Pd15P2 (R-3): theory against experiment

Volume
- calculated, r2SCAN+rVV10: 14.74 Å³/atom
- calculated, r2SCAN: 14.95 Å³/atom
- experiment: 14.65 Å³/atom (diffraction)